Computed values

tetragonal LaSc$_{3}$Co$_{4}$Ge$_{2}$Si$_{2}$ (I4mm), -3% biaxial strain in the (001) plane
functional: DFT-HSE06
theoretical direct gap E$_{g}$,dir: 0.356 eV

Rb3Nb2S11 (C2/c), on the lattice of K3Nb2S11
functional: DSH
theoretical direct gap E$_{g}$,dir: 3.055 eV

hexagonal YAuO$_{2}$ (P6$_{3}$/mmc), +3% uniaxial strain along [11-20]
functional: DFT (LDA)
theoretical direct gap E$_{g}$,dir: 2.591 eV

rhombohedral Sr$_{4}$N$_{2}$FBr (R$\bar{3}$m)
functional: DFT-HSE06
theoretical direct gap E$_{g}$,dir: 2.814 eV

C52H46O4 (P-1), at 3 GPa
functional: rev-vdW-DF2
theoretical direct gap E$_{g}$,dir: 1.851 eV

rhombohedral LuBiC$_{3}$N$_{6}$ (R3)
functional: DFT-HSE06
theoretical direct gap E$_{g}$,dir: 4.026 eV
median of the energy distribution of optical transitions: 7.059 eV

rhombohedral Ag$_{3}$AsO$_{4}$ (R3c), +1% uniaxial strain along [11-20]
functional: optPBE-vdW
theoretical direct gap E$_{g}$,dir: 0.262 eV
measured: Ag3AsO4 (P-43n): optical gap = 1.55 eV (from a Tauc plot for direct transitions, at an unstated temperature, by diffuse reflectance, on a powder)

orthorhombic LiTaO$_{3}$ (Pnma), at 3 GPa
functional: DFT-HSE06
theoretical direct gap E$_{g}$,dir: 4.350 eV
measured: LiTaO3 (R3c) at ambient pressure: smallest direct gap = 4.9 eV (298 K)

rhombohedral SnSi$_{3}$O$_{6}$ (R3)
functional: DFT-HSE06
theoretical direct gap E$_{g}$,dir: 2.990 eV
directional harmonic mean hole mass ⟨1/m$_{h}$*⟩⁻¹: 0.490 m_0

orthorhombic PbZn$_{3}$Se$_{3}$Te (Imm2)
functional: AK13
theoretical direct gap E$_{g}$,dir: 1.879 eV

beta-As$_{2}$Te$_{3}$ (R$\bar{3}$m), +1.5% biaxial strain in the (0001) plane
functional: HSE06+D3
theoretical direct gap E$_{g}$,dir: 0.305 eV
strain energy: 3.547 meV/atom
avg. in-plane stress (+ = tension): 1.369 GPa
measured: unstrained As2Te3 (monoclinic, C2/m): band gap = 1.0 eV (0 K)

monoclinic Mg$_{2}$Cd$_{2}$ZnSe$_{5}$ (Cm)
functional: B1WC
theoretical direct gap E$_{g}$,dir: 2.304 eV

orthorhombic HgBr$_{2}$ (Cmc2$_{1}$)
functional: rev-vdW-DF2
theoretical direct gap E$_{g}$,dir: 2.143 eV
measured: band gap = 3.3 eV

CaPbTe2 (P4/mmm)
functional: B3PW91
theoretical direct gap E$_{g}$,dir: 1.881 eV

AgAuB₂S₄ (I-4, tetragonal)
functional: DFT-r2SCAN
theoretical direct gap E$_{g}$,dir: 2.323 eV

tetragonal Pb$_{2}$SeS (P4/mmm)
functional: DFT-HSE06
theoretical direct gap E$_{g}$,dir: 0.694 eV
measured: PbS0.5Se0.5 (alloy, Fm-3m): band gap = 0.33 eV (300 K)